## tetragonal InLuY2O [P4/mmm], pressure: 15 GPa
hybrid DFT (HSE06) results
mean density of states in a window of roughly ±0.2 eV centred on E_F: 0.445 states/eV per atom

## tetragonal SnV3 [P4/mmm]
DFT (PBEsol) results
mean density of states in a window of roughly ±0.2 eV centred on E_F: 0.891 states/eV per atom
Fermi velocity averaged over the Fermi surface: 2.384 10⁵ m/s
ħω_p (directional average): 3.315 eV
unscreened plasma energy in the basal plane: 3.418 eV
c-axis Drude plasma frequency: 3.097 eV
mean ρ_0 × λ over crystal directions: 13.67 10⁻¹⁶ Ω m²

## RbIO3 [Pmn21], on the lattice of CsIO3
DFT (PBEsol) results
remark: without LO-TO splitting
ω_max(Γ): 765 cm⁻¹

## rhombohedral Al5In2P3Sb4 [R3m]
hybrid DFT (HSE06) results
E_form: -0.32 eV per atom

## hexagonal ZnBaOS [P63mc]
DFT (r2SCAN) results
atomic volume: 21.5 A^3/atom
experiment: ZnBaOS (Cmcm): volume 19.47 Å³/atom (240 K, diffraction)

## orthorhombic ordered Hf0.5Zr1.5CN [Cmmm]
DFT (PBEsol) results
mean density of states in a window of roughly ±0.2 eV centred on E_F: 0.255 states/eV per atom
Hill-averaged shear modulus G_H: 186.4 GPa
E_Hill: 450.6 GPa
ν_VRH: 0.209
longitudinal sound velocity v_l (polycrystalline): 7.663 km/s
v_t (polycrystal): 4.650 km/s

## CdPb3SSeTe2 [Cm]
PET-MAD-S 1.6 (machine-learned potential) results
bulk modulus B: 29 GPa

## monoclinic Ga2PtRh3 [P2/m]
DFT (r2SCAN) results
remark: without LO-TO splitting
ω_max(Γ): 249 cm⁻¹

## rhombohedral V2NbC2 [R-3m]
DFT (r2SCAN) results
frequency of the lowest Γ-point optical mode (negative values denote imaginary frequencies): 161.7 cm⁻¹

## trigonal NaKCsSb [P-3m1]
hybrid DFT (HSE06) results
remark: without LO-TO splitting
ω_max(Γ): 143 cm⁻¹

## MgZnZr6O2 [Fm-3m]
hybrid DFT (HSE06) results
mean density of states in a window of roughly ±0.4 eV centred on E_F: 0.729 states/eV per atom
largest normal-mode wavenumber at the simulation cell's Brillouin-zone center: 480.3 cm⁻¹

## monoclinic LiAuRb2Se2 [C2/m]
PET-OMAD-S (machine-learned potential) results
E_form: -0.88 eV per atom

## AgInTe2 [R-3m]
DFT (PBEsol) results
bulk modulus B: 62 GPa
experiment: AgInTe2 (chalcopyrite, I-42d): bulk modulus 29.6 GPa

## orthorhombic CoW [Pmma]
MS-PBEl results
atomic volume: 12.8 A^3/atom

## trigonal Si11C [P3m1]
hybrid DFT (HSE06) results
E_form: 0.19 eV per atom

## hexagonal InNb4GeN2 [P-6m2]
DFT (PBEsol) results
elastic stiffness constant C33: 293.0 GPa
elastic stiffness constant C44: 125.5 GPa
ν_VRH: 0.305
longitudinal sound velocity v_l (polycrystalline): 6.023 km/s
v_t (polycrystal): 3.192 km/s
Debye temperature (elastic): 435.0 K

## trigonal Cu3FrS2 [P-3m1]
DFT (PBEsol) results
m_h* (harmonic average over directions): 0.636 m_e
Hill-averaged shear modulus G_H: 9.44 GPa
E_Hill: 24.35 GPa
elastic stiffness constant C11: 37.64 GPa
elastic stiffness constant C12: 12.29 GPa

## Ca4Sn2Te3Se3 [C2/m]
PET-OMat-S (machine-learned potential) results
Hill-averaged shear modulus G_H: 24.41 GPa
E_Hill: 61.13 GPa
largest normal-mode wavenumber at the simulation cell's Brillouin-zone center: 228.1 cm⁻¹
ΔE_mix vs. P-3m1 Ca2SnTe3 and P-3m1 Ca2SnSe3: 24.68 meV atom⁻¹
ν_VRH: 0.252
longitudinal sound velocity v_l (polycrystalline): 3.974 km/s

## tetragonal CrO [P42/mmc]
LDA+U results
remark: not the ground state
total magnetic moment per atom: 1.97 μ_B/atom

## tetragonal ordered GaP0.8Sb0.2 [I-4m2]
TPSS results
theoretical bandgap energy: 0.83 eV

## trigonal B3P2Bi [P3m1]
hybrid DFT (HSE06) results
atomic volume: 14.3 A^3/atom

## LaLuNiCu [Amm2]
DFT (PBEsol) results
bulk modulus B: 69 GPa

## hexagonal CoRuTa [P63/mmc], pressure: 6 GPa
PET-OMat-S (machine-learned potential) results
frequency of the lowest Γ-point optical mode (negative values denote imaginary frequencies): 88.77 cm⁻¹

## rhombohedral CdPb6STe6 [R3m], +1.5% (0001) biaxial strain, out-of-plane dimension fixed
hybrid DFT (HSE06) results
remark: without LO-TO splitting
ω_max(Γ): 183 cm⁻¹